B$_{4}$PAsSb$_{2}$ (space group I$\bar{4}$2m, tetragonal), -1.5% biaxial strain in the (001) plane | TM | volume per atom 14.6 Å^3/atom
Sr$_{2}$LuWO$_{6}$ (space group C2/m, monoclinic) | HSE12 | volume per atom 13.5 Å^3/atom
SrRhZn (space group P$\bar{6}$m2, hexagonal) | HSE06 | volume per atom 23.3 Å^3/atom
CsCl-type VRu, +4.5% uniaxial strain along [111] | PBEsol | volume per atom 13.3 Å^3/atom; vs measured: unstrained VRu (Pm-3m): volume 13.50 Å³/atom (diffraction)
ScHfO (space group P4/nmm, tetragonal) | HSE06 | volume per atom 15.0 Å^3/atom
RbAgBr$_{2}$ (space group R$\bar{3}$m, rhombohedral) | LDA | volume per atom 28.0 Å^3/atom
In$_{2}$GaAl$_{2}$As$_{5}$ (space group R3m, rhombohedral) | r²SCAN+D3(BJ)-ATM | volume per atom 24.7 Å^3/atom
Ta3Mo3Sb2 (space group R32) | r²SCAN+SOC | volume per atom 17.3 Å^3/atom
Cd8S5Te3 (space group P3m1) | PET-MAD-S 1.6 (machine-learned potential) | volume per atom 28.7 Å^3/atom
NbIrRhPt (space group Pmmm, orthorhombic) | MACE-MPA-0 (machine-learned potential) | volume per atom 15.3 Å^3/atom
MgHg$_{3}$Te$_{4}$ (space group Amm2, orthorhombic) | r2SCAN | volume per atom 35.1 Å^3/atom
RaSrBr$_{4}$ (space group R$\bar{3}$m, rhombohedral), +3% biaxial strain in the (0001) plane | PET-MAD-S 1.6+D3(BJ) (machine-learned potential) | volume per atom 37.4 Å^3/atom
Cs$_{4}$BeSb$_{2}$ (space group R$\bar{3}$m, rhombohedral) | PBEsol | volume per atom 48.3 Å^3/atom
Ra$_{3}$Sr$_{2}$CaSe$_{3}$Te$_{3}$ (space group Cm, monoclinic) | PBEsol | volume per atom 36.3 Å^3/atom
wurtzite cadmium selenide (space group P6$_{3}$mc, hexagonal), -1% biaxial strain in the (10-10) plane | r2SCAN | volume per atom 28.6 Å^3/atom; vs measured: unstrained CdSe (P63mc): volume 28.05 Å³/atom (diffraction)
Cd5MgS4TeSe (space group Pm) | PBEsol | volume per atom 26.3 Å^3/atom
HfZr5N6 (space group P-6m2) | optB86b-vdW | volume per atom 11.9 Å^3/atom
Zr4FeCo (space group I422) | TM | volume per atom 18.3 Å^3/atom
Fr$_{2}$LuAgI$_{5}$Br (space group I4mm, tetragonal) | PET-MAD-S 1.6 (machine-learned potential) | volume per atom 42.3 Å^3/atom
Si$_{3}$GeSn$_{2}$ (space group I$\bar{4}$m2, tetragonal), +2% biaxial strain in the (001) plane | LDA | volume per atom 25.3 Å^3/atom
KInS (space group P2$_{1}$/m, monoclinic), +3% biaxial strain in the (001) plane | r2SCAN | volume per atom 31.7 Å^3/atom
C49 zirconium disilicide, at 9 GPa | PBEsol | volume per atom 15.4 Å^3/atom; vs measured: ZrSi2 (Cmcm) at ambient pressure: volume 16.71 Å³/atom (diffraction)
In2Al2N3As (space group Cmm2), at 3 GPa | PBEsol | volume per atom 15.0 Å^3/atom
CaAgIn$_{2}$ (space group R3m, rhombohedral) | PET-OMAD-S (machine-learned potential) | volume per atom 25.2 Å^3/atom